Computed values

r2SCAN+U+rVV10 predicts that VSiF8 in Pmna has a shear elastic modulus of 20 GPa and an elastic modulus of 50 GPa.
r2SCAN+rVV10 gives Ca2Ti3O8 in R-3m a shear elastic modulus of 69 GPa and an elastic modulus of 179 GPa.
r2SCAN meta-GGA gives WMg2CaN4 in Pmn2_1 a shear elastic modulus of 50 GPa and an elastic modulus of 132 GPa.
r2SCAN meta-GGA predicts that Pd3SnO8 in P2/m has a shear elastic modulus of 39 GPa and an elastic modulus of 100 GPa.
r2SCAN+U predicts that ordered W0.5Mo0.5O2 in P-6m2 has a shear elastic modulus of 51 GPa and an elastic modulus of 129 GPa.
r2SCAN+rVV10 gives MoWTeSe3 in Pmn2_1 a shear elastic modulus of 34 GPa and an elastic modulus of 83 GPa.
r2SCAN meta-GGA gives ringwoodite (Mg2SiO4) a shear elastic modulus of 129 GPa and an elastic modulus of 316 GPa. Measurements on Mg2SiO4 (Fd-3m) find a shear modulus of 119 GPa (single crystal, Brillouin scattering). Measurements on Mg2SiO4 (orthorhombic, Pnma) find a Young's modulus of 201 GPa (293 K, polycrystal average from single-crystal data).
r2SCAN+rVV10 gives LiAg3Sc4S8 in R-3m a shear elastic modulus of 31 GPa and an elastic modulus of 83 GPa.